Calculated properties

r²SCAN predicts that Mo2IrB2 in Pnnm has a formation energy of -0.4 eV per atom. r²SCAN gives tetragonal BaMn3O4 in I-42m a magnetization M of 0.0 μ_B/atom. GGA-PBE predicts that orthorhombic KCrI3 in Pnma has a largest local moment of 3.64 μB, a saturation magnetization of 0.25 T, a magnitude of the spin polarisation P at the Fermi energy of 100 % and a lowest energy among non-FM spin configurations, referenced to FM of 1 meV per magnetic atom. r²SCAN gives monoclinic YMnFe4S4 in P2/m a magnetization M of 1.6 μ_B/atom. r²SCAN gives orthorhombic Cs2Ba3GeCl4 in Immm an electronic part of the relative permittivity at the r²SCAN level of 7.90. a learned potential, on a structure that the potential relaxed and DFT didn't predicts that VO2 in Pmma has a mean atomic volume of the structure optimised with a machine-learned potential and not with DFT of 10.06 Å3/atom, a formation energy from a machine-learning potential on its own relaxed structure without DFT relaxation of -2.419 eV per atom and a ML-potential decomposition energy (negative if stable, structure relaxed by the potential and not by DFT) of 67 meV per atom. Experiment gives V2O4 (P21/c) a formation enthalpy of -342 kcal/mol (298 K). Experiment gives VO2 (P21/c) a volume of 9.84 Å³/atom (diffraction). r2SCAN+rVV10 predicts that Cs2PdI5Br in I4mm has a theoretical density of 5.16 g/cm3, a signed distance to the hull of all other phases (positive above) of 6 meV per atom and a crystal binding energy relative to isolated atoms of 2.62 eV per atom. GGA-PBE gives SiB5C in C2/m a formation energy of 0.2 eV per atom.